Within RPBE, BaEr2CuO5 [Pnma] is found to have an ε∞ of 6.15.
Within r2SCAN+rVV10, rocksalt BaS is found to have an elastic stiffness coefficient c33 of 106 GPa, an elastic stiffness coefficient c44 of 18.6 GPa and an elastic stiffness coefficient c66 of 18.6 GPa.
Within r2SCAN0, KEuGeS4 [P21] is found to have a site-resolved spin magnetic moment of Eu of 6.11 Bohr magnetons.
wurtzite ZnS [#186] was studied in PBE0, where its polycrystalline shear modulus G equals 34.4 GPa, its E_iso equals 89.6 GPa, its Poisson coefficient ν in the isotropic approximation equals 0.303, its elastic stiffness coefficient c11 equals 124 GPa, its elastic stiffness coefficient c12 equals 56.4 GPa and its elastic stiffness coefficient c13 equals 44.1 GPa. As measured, it has a shear modulus of 33.3 GPa (single crystal), a Young's modulus of 87.3 GPa (single crystal), a Poisson's ratio of 0.31 (single crystal), a C11 of 131.2 GPa, a C12 of 66.3 GPa and a C13 of 50.9 GPa.
cubic Laves phase LuFe2 was studied in HSE06, where its net magnetic moment μ equals 1.47 μB/atom. Measurements on it find a saturation moment per atom of 1 μB (upper end of the range 2.85-3.00 quoted from two earlier measurements).
Within r2SCANh, C2 K2 Mg1 O6 [#166] is found to have a heat of formation of -2.07 eV per atom.
zincblende AlAs was studied in r²SCAN, where its cell length a equals 5.678 angstrom. In the lab, it shows a = 5.662 Å (cubic).
YAB (YAl3(BO3)4) was studied in HSEsol, Reuss's bound, as under hydrostatic pressure, where its bulk modulus B equals 202 GPa.
the cerium silicide CeSi [#62] was studied in revTPSS, where its V/N equals 22.7 Å^3/atom. In the lab, it shows a volume of 24.42 Å³/atom (diffraction).
Within r2SCAN+U, andradite (Ca3Fe2Si3O12) is found to have a site-resolved spin magnetic moment of Fe of 4.07 Bohr magnetons.
Within r²SCAN, Y3Al5O12 garnet (remark: without LO-TO splitting) is found to have a highest Γ-point phonon frequency of 867 cm^-1. As measured, it has a highest zone-centre phonon of 857 cm⁻¹ (garnet, powder, 300 K, Raman spectroscopy).
Within revTPSS, tetragonal BaC2 [I4/mmm] is found to have a cell length a of 4.368 angstrom and a lattice parameter c of 7.244 angstrom. When it is measured, a = 4.4, c = 7.06 Å (C11 type).
Within HSE06, spinel CoCr2O4 [Fd-3m] is found to have a cell length a of 8.329 angstrom. Experiment gives it a = 8.332 Å (spinel, X-ray diffraction).
Within PBE+D3, BaMnO3 [P63mc] (remark: the highest of several in any direction) is found to have an ωLO(q → 0) of 663 cm^-1.
Within PBE0, Na2B8O13 [P21/c] is found to have a calculated band gap of 7.97 eV.
Within r2SCAN+D3, yellow-phase CsPbI3 is found to have a heat of formation of -1.20 eV per atom. In experiments on it, the formation enthalpy is -538.9 kJ/mol, or -1.117 eV/atom (solution calorimetry in DMSO).
L12 ScAl3 was studied in BEEF-vdW, with its ensemble's spread, where its heat of formation equals -0.46 eV per atom. Experiment gives it a formation enthalpy of -174 kJ/mol (L12 ordered cubic, 300 K).
Within PBEsol, the gadolinium silver germanide GdAgGe [#189] is found to have a heat of formation of -0.70 eV per atom.
FeAl2O4 spinel was studied in r2SCANh, where its calculated band gap equals 2.47 eV.
La2 O2 Te1 [#139] was studied in r2SCAN+D3, where its calculated smallest direct gap equals 2.59 eV.
Within r2SCAN, corrected for spin-orbit coupling, hexagonal perovskite Ba5Ta4O15 is found to have a heat of formation of -3.31 eV per atom.
Within revPBE+D3, vacancy-ordered double perovskite Rb2SnBr6 [#225] is found to have a heat of formation of -1.27 eV per atom.
Within r2SCAN, Reuss's bound at 300 K, orthorhombic OsB2 is found to have a bulk modulus B of 309 GPa. Experimentally, it has a bulk modulus of 343 GPa (equation of state).
Al2 Co3 O12 Si3 [#230] was studied in HSEsol, where its site-resolved spin magnetic moment of Co equals 2.68 Bohr magnetons.
the manganese oxide Mn2O3 [#61] was studied in BLYP, where its V/N equals 10.9 Å^3/atom. In the lab, it shows a volume of 10.44 Å³/atom (diffraction).
Within r2SCANh, wolframite-type MgWO4 [P2/c] is found to have a bulk modulus B of 153 GPa. When MgWO4 (P2/c) is measured, the bulk modulus is 160 GPa (wolframite, powder, high-pressure x-ray diffraction).
Within HSEsol, Ca3ZrSi2O9 [P21/c] is found to have a cell length a of 7.323 angstrom, a unit-cell parameter b of 10.111 angstrom, a lattice parameter c of 10.346 angstrom and a lattice angle β of 91.11 degrees.
BaLa2In2S7 [Pbam] was studied in r²SCAN, where its cell length a equals 11.678 angstrom, its unit-cell parameter b equals 12.505 angstrom and its lattice parameter c equals 4.090 angstrom.
Zr2Ag [I4/mmm] was studied in B3LYP, where its heat of formation equals -0.13 eV per atom.
Na1 O6 Sc1 Se2 [#62] was studied in LDA, where its V/N equals 13.5 Å^3/atom. Measurements on it find a volume of 14.24 Å³/atom (298 K, diffraction).
Within revPBE+D3, the calcium aluminum oxide Ca12Al14O33 [#82] is found to have a cell length a of 12.037 angstrom and a lattice parameter c of 11.948 angstrom.
the thallium bismuth sulfide TlBiS2 [#166] was studied in SCAN, where its cell length a equals 4.119 angstrom and its lattice parameter c equals 22.110 angstrom. Measurements on TlBiS2 (R-3m) find a = 4.104, c = 21.872 Å (295 K, diffraction).